Calculated properties

formula; space group; case; theory; remark; result; experiment
Sc3FeO; Pm-3m, No. 221; -1.5% biaxial strain in the (111) plane; r²SCAN+rVV10; -; "average DOS within approximately ±0.2 eV of the Fermi level 0.900 states/eV per atom; spin polarisation of the electronic states near the Fermi level 39.16 %; max. atomic spin moment m_s 2.824 Bohr magnetons; E_strained − E_unstrained 5.033 meV atom⁻¹; average in-plane stress (σ_xx + σ_yy)/2 (tensile > 0) -3.502 GPa"; -
AgZn5; P-62m, No. 189; -; r2SCAN; -; "average DOS within approximately ±0.2 eV of the Fermi level 0.146 states/eV per atom; direction-averaged Drude plasma frequency 6.766 eV; basal-plane Drude plasma energy ħω_p 6.050 eV; free-carrier plasma energy in the c direction 8.008 eV; ρ_0λ averaged over transport directions 14.72 10⁻¹⁶ Ω m²; resistivity–mean free path product in the basal plane 17.39 10⁻¹⁶ Ω m²"; -
CuO; P4_2/mmc, No. 131; -2.4% uniaxial strain along [100]; HSE06; -; "average DOS within approximately ±0.2 eV of the Fermi level 0.368 states/eV per atom; ⟨v_F⟩ 4.029 10⁵ m/s; E_strained − E_unstrained 2.415 meV atom⁻¹; uniaxial stress σ (positive in tension) -3.071 GPa"; -
MgPbSi2Sb4; I-4, No. 82; on the lattice of MgCdSi2Sb4; PBEsol; -; average DOS within approximately ±0.2 eV of the Fermi level 0.435 states/eV per atom; -
WMoIrCo; Pmmm, No. 47; +1.2% biaxial strain in the (001) plane; LDA; -; "average DOS within approximately ±0.2 eV of the Fermi level 0.563 states/eV per atom; ⟨v_F⟩ 5.727 10⁵ m/s"; -
Cu6BSn2; Fm-3m; -; BLYP; doubtful; average DOS within approximately ±0.2 eV of the Fermi level 0.335 states/eV per atom; -
PtCo3Si4; R3, No. 146; -; TASK; -; average DOS within approximately ±0.2 eV of the Fermi level 0.401 states/eV per atom; -
AgAl3; P2_1/m, No. 11; -; OFR2; -; average DOS within approximately ±0.2 eV of the Fermi level 0.348 states/eV per atom; -
CaCd3; Pm-3m, No. 221; on the lattice of CaIn3; LDA; -; "average DOS within approximately ±0.2 eV of the Fermi level 0.553 states/eV per atom; ⟨v_F⟩ 7.997 10⁵ m/s"; -
V2CGa; P6_3/mmc, No. 194; -; r2SCAN; -; average DOS within approximately ±0.2 eV of the Fermi level 0.564 states/eV per atom; -
La2N; P4/mmm, No. 123; on the lattice of La2O; LDA; -; "average DOS within approximately ±0.2 eV of the Fermi level 0.691 states/eV per atom; ⟨v_F⟩ 5.151 10⁵ m/s"; -
phi-AgIn2; I4/mcm; -; HISS+SOC; -; average DOS within approximately ±0.2 eV of the Fermi level 0.308 states/eV per atom; -
CeCuGe; P6_3/mmc, No. 194; +0.8% biaxial strain in the (0001) plane; PBEsol; -; "average DOS within approximately ±0.2 eV of the Fermi level 2.498 states/eV per atom; spin polarisation of the electronic states near the Fermi level 74.22 %; max. atomic spin moment m_s 0.684 Bohr magnetons; E_strained − E_unstrained 0.721 meV atom⁻¹; average in-plane stress (σ_xx + σ_yy)/2 (tensile > 0) 0.854 GPa"; unstrained CeCuGe (P63/mmc): ordered moment = 1.11 μB (for Ce, 1.5 K, neutron powder diffraction)
VTiCN; P2/m, No. 10; -; PBEsol; -; "average DOS within approximately ±0.2 eV of the Fermi level 0.416 states/eV per atom; polycrystalline shear modulus in the Voigt-Reuss-Hill approximation 222.2 GPa; Young's modulus (Voigt–Reuss–Hill average) 538.2 GPa; Hill-averaged Poisson ratio 0.211; longitudinal sound velocity v_l (polycrystalline) 10.29 km/s; transverse sound velocity v_t of the polycrystalline aggregate 6.226 km/s"; -
HfAu4Si; Cmmm, No. 65; -; PBEsol+SOC; -; average DOS within approximately ±0.2 eV of the Fermi level 0.220 states/eV per atom; -
MgNbZnNi; F-43m, No. 216; -; WC; -; "average DOS within approximately ±0.2 eV of the Fermi level 0.641 states/eV per atom; ⟨v_F⟩ 3.145 10⁵ m/s"; -
LaCuSi; P-6m2, No. 187; -; LDA; -; "average DOS within approximately ±0.2 eV of the Fermi level 0.726 states/eV per atom; ⟨v_F⟩ 2.803 10⁵ m/s"; -
ScCuAl2; P4/mmm, No. 123; -; r2SCAN; -; "average DOS within approximately ±0.2 eV of the Fermi level 0.480 states/eV per atom; ⟨v_F⟩ 5.984 10⁵ m/s"; -
Ca2HfZrSbP3; Pm, No. 6; +1% biaxial strain in the (001) plane; r2SCAN; -; "average DOS within approximately ±0.2 eV of the Fermi level 0.133 states/eV per atom; E_strained − E_unstrained 1.990 meV atom⁻¹; average in-plane stress (σ_xx + σ_yy)/2 (tensile > 0) 1.378 GPa"; -
Sn2S2SeTe; P3m1, No. 156; on the lattice of Ti2S2SeTe; HSE06; -; average DOS within approximately ±0.2 eV of the Fermi level 0.278 states/eV per atom; -
ZrZn2Ga; I4/mmm; -; PBEsol; -; "average DOS within approximately ±0.2 eV of the Fermi level 0.546 states/eV per atom; ⟨v_F⟩ 5.853 10⁵ m/s; polycrystalline shear modulus in the Voigt-Reuss-Hill approximation 40.07 GPa; Young's modulus (Voigt–Reuss–Hill average) 106.4 GPa; elastic modulus C11 171.2 GPa; elastic modulus C12 90.14 GPa"; -
NbBS; R-3m; -; r²SCAN+D3(BJ); -; average DOS within approximately ±0.2 eV of the Fermi level 0.187 states/eV per atom; -
CaYC4; Cmmm, No. 65; +1% uniaxial strain along [001]; r²SCAN+D3(BJ); -; "average DOS within approximately ±0.2 eV of the Fermi level 0.146 states/eV per atom; E_strained − E_unstrained 0.764 meV atom⁻¹; uniaxial stress σ (positive in tension) 1.639 GPa"; -
Pd3AgCu2; P4/mmm, No. 123; -; LDA; -; average DOS within approximately ±0.2 eV of the Fermi level 0.896 states/eV per atom; -